Simulation summary

At the PBEsol level, CuAgBiF8 [Cm] shows a net magnetization of 0.1 μB per atom.

According to AM05, TiAl5TaFe2 [Cm] has a net magnetization of 0.2 μB per atom.

According to PBEsol, Co6PtGe4 [P3m1, no. 156] (-3% (0001) biaxial strain) has a net magnetization of 0.3 μB per atom.

According to r2SCAN, MgMnTeO6 [P312] (at 8 GPa) (remark: not the ground state) has a net magnetization of 0.3 μB per atom.

Experimentally, unstrained Ni0.5Pt0.5 (alloy, Fm-3m) has a saturation moment per atom of 0.22 μB (average moment per atom). According to r2SCAN, NiPt [Amm2, no. 38] (uniaxial strain ∥ [001]: -0.5%) has a net magnetization of 0.6 μB per atom.

At the HSE06 level, FeCo3Ge [Cmcm, no. 63] (2 GPa) shows a net magnetization of 1.6 μB per atom.

According to SCAN, Cs3RuO4 [I4/mmm, no. 139] has a net magnetization of 0.1 μB per atom.

According to LAK, MgMnFe2N [P4/mmm, no. 123] (remark: doubtful: it relaxed to a cell whose proportions differ from the given one's by over 8%) has a net magnetization of 1.7 μB per atom.

At the PBEsol+U level, VGaF3 [Pm-3m, no. 221] (+1% (001) biaxial strain) shows a net magnetization of 0.0 μB per atom.

At the PBEsol level, Co2AsO6 [P-31m, no. 162] shows a net magnetization of 0.1 μB per atom.

According to HSE06, Mn4Pd3Ni [I4/mmm, no. 139] (in the Mn4Co3Ni lattice) has a net magnetization of 2.3 μB per atom.

According to PBEsol, MnPtAu2 [P4/mmm, no. 123] (remark: not the ground state) has a net magnetization of 1.2 μB per atom.

According to BEEF-vdW, HfMn2Ga5 [I4/mmm, no. 139] (AFM, alternating (110) planes) has a net magnetization of 0.0 μB per atom.

At the PBEsol level, Cs2MnF2Br4 [I4/mmm, no. 139] (in the Cs2MnF2Cl4 lattice) shows a net magnetization of 0.3 μB per atom.

At the r2SCAN level, Co3RuNi4Si4 [Cm] shows a net magnetization of 0.3 μB per atom.

According to r2SCAN, TiFe2In [P4/mmm, no. 123] (magnetic configuration: parallel) has a net magnetization of 1.0 μB per atom.

According to r2SCAN, MgMnSi [P4/nmm, no. 129] (uniaxial strain ∥ [001]: +1.2%) has a net magnetization of 0.8 μB per atom.

Experiment gives unstrained MnB (Pnma) a saturation moment per atom of 0.96 μB (0 K). At the LDA level, FeB-type MnB [Pnma] (+1.5% biaxial strain in the (010) plane) shows a net magnetization of 0.9 μB per atom.

According to LDA, MnGeSe4 [C2/m, no. 12] (AFM, alternating (110) planes) has a net magnetization of 0.0 μB per atom.

According to MS2, TiFe3Al2 [P4/mmm] (-3.6% biaxial strain in the (001) plane, other dimensions held) has a net magnetization of 0.2 μB per atom.

In the lab, unstrained SmCo3B2 (P6/mmm) shows a saturation moment per atom of 0.03 μB (powder, 4.2 K, magnetization in fields to 5 T). At the OFR2 level, SmCo3B2 [P6/mmm, no. 191] (uniaxial strain ∥ [0001]: -3.6%) (remark: doubtful) shows a net magnetization of 0.9 μB per atom.

According to PBEsol, FeNi8Au2 [C2/m, no. 12] has a net magnetization of 0.7 μB per atom.

According to r2SCAN, iron digermanide [I4/mcm, no. 140] has a net magnetization of 0.6 μB per atom.

At the PBEsol level, Sr2CoPd3Ga4 [P-4m2, no. 115] shows a net magnetization of 0.0 μB per atom.